Calculated properties

compound & symmetry & case & method & remark & result & lab value \\
\hline
RbCa2Cl5 & #71 & [010]–[100] shear strain: +3.6% & r2SCAN & - & calculated minimum vertical band gap 5.473 eV & - \\
ferruccite (NaBF4) & - & at p = 4.5 GPa & PET-OMat-S (machine-learned potential) & - & average volume per atom 11.1 Å³/atom & NaBF4 (Cmcm) at ambient pressure: volume 12.11 Å³/atom (diffraction) \\
Al2CS & #122 & - & evGW0@r2SCAN & - & calculated bandgap 2.73 eV & - \\
Sr2Sn3O8 & C2/m & - & r2SCAN & - & crystallographic density Dx 5.636 g cm⁻³; mean NN distance 2.122 Å; lattice constant a 11.93 Å; b 6.432 Å; c 5.405 Å; angle β between the conventional lattice vectors a and c 110.4 degrees & - \\
K2CaMg2Te4 & C2/m & - & MACE-MPA-0 (machine-learned potential) & - & average volume per atom 35.7 Å³/atom & - \\
ScZrSnN & #187 & - & PBEsol & - & single-crystal elastic constant C33 241.2 GPa; single-crystal elastic constant C44 89.39 GPa; ν (Hill average) 0.241; polycrystalline longitudinal elastic wave velocity vl 6.052 km s⁻¹; polycrystalline shear wave velocity 3.535 km s⁻¹; θD from the mean sound velocity 457.3 K & - \\
Ga3BP3As & #38 & - & PBEsol & without LO-TO splitting & maximum zone-center phonon frequency (no LO-TO splitting) 620 cm-1 & - \\
Zn4SSe3 & #121 & +1% [001] uniaxial strain & Stillinger-Weber (force field) & - & strain energy per atom 0.462 meV per atom; applied uniaxial stress (σ > 0 for tension) 0.680 GPa & - \\
BaSe2S & #9 & - & EV93 & - & calculated minimum vertical band gap 2.257 eV & - \\
CaSrGaSi & #38 & - & optB86b-vdW & - & ΔEf -0.53 eV atom⁻¹ & - \\
LaCuSb2 & #129 & - & PET-MAD-S 1.6 (machine-learned potential) & - & average volume per atom 25.0 Å³/atom & - \\
K2Ca2BiAs & #99 & - & LDA & - & average volume per atom 34.5 Å³/atom & - \\